First-principles data

## rock-salt CdTe (Fm-3m)
DFT (PBEsol) results
atomic volume: 27 Å3/atom
experiment: CdTe (F-43m): volume = 34.01 Å³/atom (diffraction)

## AlTiNa2Te4 (P-3m1), 1/1 superlattice
DFT (PBEsol) results
atomic volume: 26 Å3/atom

## RhPt2Ga2 (Cmmm)
PET-OMat-S (machine-learned potential) results
atomic volume: 15 Å3/atom

## PdTeSe (P3m1), 3 + 3 superlattice
rVV10 results
atomic volume: 24 Å3/atom

## Ti2PbBaO6 (P4mm), 2/2 superlattice
DFT (PBEsol) results
atomic volume: 13 Å3/atom

## TaSbRh6 (P4/mmm), 2/2 superlattice
DFT (PBEsol) results
atomic volume: 15 Å3/atom

## Pb2Si5Ge5 (P-1), 2 + 2 superlattice
PET-OMat-S (machine-learned potential) results
atomic volume: 25 Å3/atom

## NbAs2 (C2/m)
DFT (PBEsol) results
atomic volume: 18 Å3/atom
experiment: volume = 18.01 Å³/atom (295 K, diffraction)

## ordered Zr0.5Ti0.5Te (P-6m2), 2/2 superlattice
DFT (PBEsol) results
atomic volume: 22 Å3/atom

## CaMgZn2O2S2 (P3m1), 1 + 1 superlattice
DFT (r2SCAN) results
atomic volume: 16 Å3/atom

## Ru3WTi4 (P4/mmm)
r2SCAN+SOC results
atomic volume: 15 Å3/atom

## Sc3Sb2Te (P-3m1)
DFT (PBEsol) results
atomic volume: 24 Å3/atom

## scheelite-type MoCaO4
hybrid DFT (HSE06) results
atomic volume: 13 Å3/atom
experiment: volume = 12.99 Å³/atom (298 K, diffraction)

## Ru2BC (P-6m2), 3/3 superlattice
DFT (PBEsol) results
atomic volume: 10 Å3/atom

## Ag4SiGeS2Te4 (Cm), 1/1 superlattice
DFT (r2SCAN) results
atomic volume: 27 Å3/atom

## SrBaOTe (P4/nmm), 1/1 superlattice
GAM results
atomic volume: 32 Å3/atom

## Ba2Sr2SeSTe2 (Pm), 2 + 2 superlattice
DFT (r2SCAN) results
atomic volume: 37 Å3/atom

## NiBaS3 (P63/mmc)
DFT (PBEsol) results
atomic volume: 20 Å3/atom

## UCo4Sn (F-43m)
DFT-LDA results
atomic volume: 13 Å3/atom

## Fe3Cr3N2 (P312), 2/2 superlattice
DFT (r2SCAN) results
remark: doubtful
atomic volume: 10 Å3/atom

## CuIr2Zr (P4/mmm)
DFT (PBEsol) results
atomic volume: 15 Å3/atom

## Cu3Au (I4/mmm)
DFT (r2SCAN) results
atomic volume: 13 Å3/atom
experiment: Cu3Au (Pm-3m): volume = 13.08 Å³/atom (diffraction)

## hexagonal delafossite CuYO2
hybrid DFT (HSE06) results
atomic volume: 15 Å3/atom

## GaNi4FeMnSi (P4mm), 2/2 superlattice
MACE-MPA-0 (machine-learned potential) results
atomic volume: 12 Å3/atom